Calculated properties

aluminum antimonide; PBE+D3; volume 29.6 Å³/atom; vs experimental value: volume 28.86 Å³/atom (diffraction)
hexagonal WSSe (P-6m2); r2SCAN; calculated band gap 0.90 eV; vs experimental value: WSSe (P3m1): optical gap 1.89 eV (film, 1 layer, 4 K, reflectance contrast and photoluminescence)